DFT results

Formula & Space group & Case & Method & Remark & Result & measured \\
\hline
CuO₃Si & Pmn2₁, #31 & - & SevenNet-l3i5 (machine-learned potential) & - & cell volume per atom 13.7 Å3/atom & CuO3Si (R-3): volume 15.50 Å³/atom (diffraction) \\
O₃V₂ & Pnma, #62 & cell parameters taken from Ti₂O₃ & DFT (PBE) & - & DOS near EF (about ±0.4 eV) 0.716 states/eV per atom; spin polarisation in the vicinity of the Fermi level 66.71 %; largest atomic spin magnetic moment 1.703 μB & unstrained O3V2 (monoclinic, C2/c): ordered moment 1.2 μB (for V, low-temperature insulating phase) \\
Ba3ZrSn2O9 & P4/mmm & - & DFT (PBEsol) & without LO-TO splitting & ω_max(Γ) 714 cm⁻¹ & - \\
hcp Hf & P63/mmc & - & optB88-vdW & - & calculated energy band gap 0.00 eV & band gap 0 eV (a metal, no gap) \\
BaCaO₆Ti₂ & P4/mmm, #123 & P4/mmm ordering, 33% unlike pairs & DFT (PBEsol) & - & cell volume per atom 11.9 Å3/atom & - \\
Ca₃In & Fm3̄m, #225 & - & DFT (PBEsol) & without LO-TO splitting & ω_max(Γ) 186 cm⁻¹ & - \\
AlBi₂CoO₆ & Pmm2, #25 & under biaxial strain of -2.4% in the (001) plane, other dimensions fixed & rev-vdW-DF2 & not the ground state & magnetic moment per atom 0.40 Bohr magnetons per atom & - \\
α-Mg₃Sb₂ & - & - & DFT (PBEsol) & - & lattice constant a 4.552 Å; lattice parameter c 7.175 Å; density 4.081 g/cm^3; mean nearest-neighbour (NN) spacing 2.874 Å & a = 4.568, c = 7.229 Å (α), density 3.99 g/cm³ \\
InKTe₂ & I4/mcm, #140 & cell parameters taken from TlInTe₂ & DFT (PBEsol) & doubtful & mean electronic dielectric constant ε∞ 8.852; long-wavelength index of refraction (isotropic average) 2.975 & - \\
ordered Ga₀.₂₅Sc₀.₇₅N & P6̄m2, #187 & - & DFT (PBE) & doubtful & ε(0) 44.9 & - \\
ordered NiS₀.₅Se₀.₅ & P6̄m2, #187 & at 1.5 GPa & DFT (PBEsol) & without LO-TO splitting & ω_max(Γ) 250 cm⁻¹ & - \\
NbOS & Cmmm & - & DFT (PBEsol) & - & density 5.150 g/cm^3; mean nearest-neighbour (NN) spacing 2.170 Å; lattice constant a 6.706 Å; lattice constant b 8.549 Å; lattice parameter c 3.171 Å; ⟨d⟩ from the S site to its 3 NNs 2.429 Å & - \\